r2SCAN+rVV10 predicts that Co3MgCa2NaSi3 in P4/nmm has a density of 3.46 g/cm³, an energy above competing phases of 32 meV/atom, a cohesive energy of 4.08 eV/atom and a states at Fermi level of 0.42 per eV per atom.
HSE gives Sn9Cd11Li18SbHS39 in P1 a theoretical band gap of 2.66 eV.
r2SCAN+rVV10 predicts that La2NI2 in R-3m (remark: the magnetic order is undecided) has a largest atomic moment of 0.03 μB, a magnetisation of 0.02 T and a size of the spin polarisation at Fermi level of 11 %.
HSE predicts that Ni3Th3Sb4 in R3m has a theoretical band gap of 0.10 eV.
r2SCAN+rVV10 predicts that Yb5PtSe4 in I4/m has a density of 9.44 g/cm³, an energy above competing phases of 92 meV/atom and a cohesive energy of 4.80 eV/atom.
r²SCAN predicts that Ta8BaSe5 in Cmmm has a formation energy of -0.74 eV per atom.
r²SCAN gives Zr2NaO2 in R-3m a volume of 14.8 Å³ per atom.
r²SCAN gives Co4Pt5 in I4/mmm a volume of 13.6 Å³ per atom.
r2SCAN+rVV10 predicts that In2ScTl3Se6 in C2/m has a density of 7.11 g/cm³, an energy above competing phases of 33 meV/atom and a cohesive energy of 3.63 eV/atom.
r²SCAN gives the (210) surface of SrAl2ThO6 in P4/mmm a surface energy of 1.72 J/m².
HSEsol gives TaCu3TeSeS2 in Cm a theoretical least direct gap of 2.88 eV and a density of 5.97 g/cm³.
r²SCAN predicts that AlZnNa7Si3O12 in P1 has a volume of 12.6 Å³ per atom.
r2SCAN+rVV10 gives ThLi6K2Te6 in R-3 a volume of 28.5 Å³ per atom.
r²SCAN predicts that ZrScLaSrO6 in Pc has a magnetic moment of 0.00 μB per atom.
r²SCAN gives W3TiLiSi8N16 in R3m (remark: with most of the surface rearranged) a mean surface energy of the equilibrium shape of 0.66 J/m², a share of the equilibrium shape on its main form of face of 84 %, a flatness of the equilibrium shape of 9.37, an elongation of the equilibrium shape of 1 and a sphericity of the equilibrium shape of 0.45.
r²SCAN gives Zr3Zn17 in Im-3 a bulk modulus of 99 GPa.
r2SCAN+rVV10 predicts that MoZnHg7Mg7Se8S8 in Pm has a largest atomic moment of 2.23 μB, a magnetisation of 0.00 T, a size of the spin polarisation at Fermi level of 0.00 % and a lead of parallel spins over the best other order of -17 meV per magnetic atom.
r²SCAN predicts that Hf16AgC12S8 in R-3m has a volume of 15.8 Å³ per atom.
GGA-PBEsol gives langasite-type Ga2Sr3Ge4O14(10-10) surface a surface energy of 1.08 J/m².
r2SCAN+rVV10 gives Sn3In3Au6Mg3Li7Na2 in P3m1 a flatness of the equilibrium shape of 1.37, a share of the equilibrium shape on its main form of face of 37 %, a mean surface energy of the equilibrium shape of 0.75 J/m², a formation energy of a 5 nm particle of -0.350 eV per atom and a sphericity of the equilibrium shape of 0.89.
r²SCAN gives Sn2Ti6C5 in P-3m1 a volume of 12.7 Å³ per atom.
r²SCAN predicts that AlTi3Sn7SbO16 in C2/m has a formation energy of -2.17 eV per atom.
RPBE predicts that GaPt2Si in P21/m (slab: large) (remark: −0.09 eV on another face) has an adsorption energy of H less that of CO by RPBE of 0.25 eV.
r2SCAN+U gives V4CrMg3P16O48 in P2 a theoretical band gap of 1.87 eV.
In the lab, Zr2N2S (P63/mmc) shows an optical gap of 2.9 eV (film, nanostructure, 99 nm, ellipsometry). HSE predicts that Zr2N2S in P63/mmc has a theoretical least direct gap of 2.61 eV, a theoretical band gap with spin-orbit coupling of 1.42 eV, a density of 5.59 g/cm³ and an energy above competing phases of -177 meV/atom.
r²SCAN predicts that Zn2OsNi12Fe in P4/mmm has a volume of 11.1 Å³ per atom.
r²SCAN gives Ni4B3(010) surface in P21/c (no spin) a surface energy of 2.26 J/m².
r2SCAN+U gives W3MnO12 in P-1 a formation energy of -1.83 eV per atom.
r²SCAN gives L12 Mn3Ge(111) surface a surface energy of 1.33 J/m².
r²SCAN predicts that AlRuNi4Te2 in I4/mmm has a density of 7.36 g/cm³, an energy above competing phases of 89 meV/atom, a cohesive energy of 4.40 eV/atom and a states at Fermi level of 0.44 per eV per atom.
r2SCAN+rVV10 predicts that Ti13Se8S18 in P-3 has a density of 3.86 g/cm³, an energy above competing phases of 3 meV/atom, a cohesive energy of 5.06 eV/atom and a states at Fermi level of 0.04 per eV per atom.
HSE gives BePtBr6 in Cm a theoretical least direct gap of 1.52 eV and a theoretical band gap with spin-orbit coupling of 1.34 eV.